Simulation summary

4H-zinc monosulfide (space group P63mc), +1% uniaxial deformation along [0001], cell otherwise fixed by DFT-LDA → energy relative to the unstrained structure 0.736 meV atom⁻¹, uniaxial stress (+ tensile, − compressive) 1.635 GPa
wurtzite boron nitride, shear strain of +2.25% between the [11-20] and [1-100] directions by hybrid DFT (HSE06) → lowest optical phonon frequency at Γ (imaginary shown as negative) 486.6 cm-1
zinc-blende aluminum monophosphide (space group F-43m), +1.5% (111) biaxial strain by optPBE-vdW → computed electronic band gap 1.69 eV; vs measured: unstrained AlP (F-43m): band gap = 2.52 eV
Ba2PtH4 (space group I4/mmm) by BLYP+D3(BJ)-ATM → E_f -0.71 eV per atom
trigonal In2Au2Sn (space group P-3m1) by hybrid DFT (HSE06) (remark: doubtful: it includes the strain energy of another functional's geometry) → E_f -0.13 eV per atom
tetragonal RuCo2Al3 (space group P4/mmm) by MS1 → density of states within about 0.2 eV of the Fermi energy 0.273 states/eV per atom
In3Ga2As5 (space group R3m), -1.5% biaxial strain in the (0001) plane by hybrid DFT (HSE06) → computed electronic band gap 0.46 eV
cubic tin(IV) oxide (space group Pa-3), +1% uniaxial deformation along [111], cell otherwise fixed by DFT (PBEsol) → energy relative to the unstrained structure 1.222 meV atom⁻¹, uniaxial stress (+ tensile, − compressive) 3.483 GPa
tetragonal LiSrN (space group P42/mmc) by DFT-LDA → E_f -0.95 eV per atom
beta-TiCu3, uniaxially strained by -2% along [010] by DFT (r2SCAN) → a 4.288 Å, unit-cell parameter b 5.275 Å, cell length c 4.429 Å, crystal density 7.907 g cm⁻³, average nearest-neighbor distance 2.521 Å, shortest Ti–neighbor distance in the first coordination shell 2.557 Å
hexagonal PbZnSSe (space group P63mc), pressure: 2 GPa by r2SCAN+rVV10 → a 3.861 Å, cell length c 14.98 Å, crystal density 6.589 g cm⁻³, average nearest-neighbor distance 2.484 Å, shortest S–neighbor distance in the first coordination shell 2.339 Å, distance from S to its farthest first-shell neighbor 2.339 Å
RbAuS (space group Cmcm) by PBEsol+D3(BJ) → mean atomic volume 26.6 A^3/atom; vs measured: volume = 29.63 Å³/atom (diffraction)
TaNb2MoP4 (space group P3m1) by HISS → density of states within about 0.2 eV of the Fermi energy 0.253 states/eV per atom
hexagonal Be5Sc (space group P6/mmm) by WC → computed electronic band gap 0.00 eV
A15 V3Pd by DFT (r2SCAN) → crystal density 7.853 g cm⁻³, average nearest-neighbor distance 2.464 Å, a 4.786 Å, average distance from the Pd site to its 12 nearest neighbors 2.676 Å; vs measured: a = 4.816 Å (Cr3Si type)
trigonal CaMg2SbAs (space group P3m1) by PET-OMAD-S (machine-learned potential) (remark: without LO-TO splitting) → ω_max(Γ) 257 cm-1
TiNb2WN4 (space group P3m1) by DFT (PBEsol) → elastic constant C33 773.9 GPa, elastic constant C44 214.4 GPa, VRH Poisson's ratio 0.230, isotropic aggregate V_P 8.100 km/s, v_t (polycrystal) 4.795 km/s, θ_D^el 729.0 K
orthorhombic BaSeBr (space group Immm) by DFT (PBEsol) → lowest optical phonon frequency at Γ (imaginary shown as negative) 41.80 cm-1, relative permittivity ε_r (electronic contribution, averaged over directions) 4.055, isotropically averaged refractive index n(λ → ∞) 2.014
monoclinic TaNbAs4 (space group Cm), uniaxially strained by -3% along [001] by WC → energy relative to the unstrained structure 12.95 meV atom⁻¹, uniaxial stress (+ tensile, − compressive) -7.237 GPa
tetragonal BaScGeF (space group P4/nmm), (110) biaxial strain, ε_∥ = +2%, ε_⊥ = 0 by DFT (r2SCAN) (remark: without LO-TO splitting) → ω_max(Γ) 250 cm-1
trigonal NaCaLaF6 (space group P3), -1% (0001) biaxial strain by DFT (r2SCAN) → mean atomic volume 13.1 A^3/atom
inverse perovskite Sc3AlN by hybrid DFT (HSE06) → density of states within about 0.4 eV of the Fermi energy 0.372 states/eV per atom, highest zone-center phonon frequency of the computed cell 510.8 cm-1
monoclinic ZnCd3SSe2Te (space group Cm) by DFT (r2SCAN) (remark: without LO-TO splitting) → ω_max(Γ) 265 cm-1
Y3AlAs4 (space group R3m) by WC → harmonic average of the effective mass of holes over crystal directions 1.423 m₀
monoclinic GeSeSO8 (space group Cm) by r2SCAN+D3(BJ) → E_f -1.05 eV per atom
orthorhombic Cs4AgI3 (space group Cmmm), pressure: 4 GPa by HISS+SOC → mean atomic volume 44.1 A^3/atom
trigonal CdZnSeTe (space group P3m1), -3% (0001) biaxial strain by r2SCAN+D3(BJ)+SOC → energy relative to the unstrained structure 14.94 meV atom⁻¹, average in-plane stress (tensile positive) -2.939 GPa
Rb2Be2Br5Cl (space group Cm) by DFT (PBEsol) → mean atomic volume 30.7 A^3/atom
rhombohedral Hf2Cr3Mn (space group R-3m) by DFT (PBEsol) → density of states within about 0.2 eV of the Fermi energy 0.691 states/eV per atom, Hill shear modulus 75.52 GPa, Young's modulus (Voigt–Reuss–Hill average) 202.5 GPa, elastic constant C11 311.6 GPa, elastic constant C12 159.7 GPa, elastic constant C13 160.7 GPa
tetragonal MnBeZn2O4 (space group I-42m), uniaxially strained by -1.6% along [110] by CAM-B3LYP → mean atomic volume 10.6 A^3/atom
monoclinic SnPb2Si5 (space group Cm) by DFT (PBEsol) → density of states within about 0.4 eV of the Fermi energy 0.113 states/eV per atom, Hill shear modulus 33.98 GPa, Young's modulus (Voigt–Reuss–Hill average) 85.47 GPa, highest zone-center phonon frequency of the computed cell 471.2 cm-1, energy of mixing ΔE_mix (reference states: Sn3Si5 and Pb3Si5, both in space group Cm) 0.972 meV atom⁻¹, VRH Poisson's ratio 0.258
tetragonal VZn3Cu2 (space group P4/mmm) by PET-MAD-S 1.6 (machine-learned potential) → Hill shear modulus 45.98 GPa, Young's modulus (Voigt–Reuss–Hill average) 122.9 GPa, elastic constant C11 196.7 GPa, elastic constant C12 61.23 GPa, elastic constant C13 114.4 GPa, elastic constant C33 155.6 GPa